First-principles data

rev-vdW-DF2 run on hexagonal tin monosulfide (P6₃mc) (remark: without LO-TO splitting) finished: top zone-centre optical mode = 260 cm-1
DFT (PBE) run on monoclinic Li₂VO₃ (Cc), ferromagnetic (001) planes stacked antiferromagnetically finished: volumetric mass density = 3.658 g/cm3, average nearest-neighbor distance = 1.938 angstrom
DFT (PBEsol) run on hexagonal Mo₃InTe₃ (P6₃/m), +1% (112̄0) biaxial strain finished: c-axis lattice parameter = 4.609 angstrom, volumetric mass density = 7.518 g/cm3, average nearest-neighbor distance = 2.822 angstrom, d_min(Te–first shell) = 2.789 angstrom, first-shell Te bond distance (max.) = 2.870 angstrom, ε_zz (z normal to the (112̄0) plane) = -0.913 % [experimental value: unstrained Mo3InTe3 (P63/m): c = 4.581 Å]
DFT (PBEsol) run on GeAsSe, two-dimensional structure finished: ionization potential = 5.7 eV
DFT-LDA run on alpha-cobalt finished: net magnetization = 1.5 Bohr magnetons per atom [experimental value: saturation moment per atom 1.715 μB (extrapolated to 0 K)]
r²SCAN+rVV10 run on orthorhombic SrZnF₄ (Cmc2₁), at the lattice parameters of BaZnF₄ finished: electron band mass = 0.53 m₀
DFT (PBE) run on TiTa (Pm-3m) finished: density of electronic states g(E) within roughly 0.2 eV on either side of the Fermi level = 1.962 states/eV per atom, Fermi-surface average of v_F = 3.824 10⁵ m/s
PW91 run on C15 ZrW₂, -1.2% (001) biaxial strain finished: calculated electronic band gap = 0.0 eV [experimental value: unstrained ZrW2 (Fd-3m): band gap 0 eV (a metal, no gap)]
DFT (PBEsol) run on cubic palladium silicide (Fm3̄m) finished: density of electronic states g(E) within roughly 0.2 eV on either side of the Fermi level = 0.580 states/eV per atom, Fermi-surface average of v_F = 5.597 10⁵ m/s
HSE06@PBE run on low cristobalite (silica), P = 8 GPa finished: calculated lowest direct band-gap energy E_dir = 7.859 eV [experimental value: SiO2 (P42/mnm) at ambient pressure: optical gap 8.75 eV (single crystal, 290 K, optical absorption threshold)]
PET-OMat-S (machine-learned potential) run on hexagonal PdNiSi (P6̄2m), under uniaxial strain of +3% in the [0001] direction finished: volume = 13 A^3/atom
WC run on triclinic NaLiLa₂Hf₄O₁₂ (P1) finished: calculated electronic band gap = 3.8 eV
DFT (PBE) run on rhombohedral yttrium orthoaluminate (R32) (remark: doubtful) finished: hole effective mass (harmonic mean over directions) = 1.703 m₀
DFT-LDA run on NiAs-type chromium arsenide (P6₃/mmc) finished: volume = 15 A^3/atom [experimental value: CrAs (Pnma): volume 15.57 Å³/atom (diffraction)]
PBE+D3(BJ) run on CuBr (I41/amd) finished: calculated electronic band gap = 1.3 eV [experimental value: CuBr (F-43m): optical gap 2.97 eV (the lowest exciton, extrapolated to 0 K)]
DFT (PBEsol) run on SrPtZnGa (R3m) finished: volume = 22 A^3/atom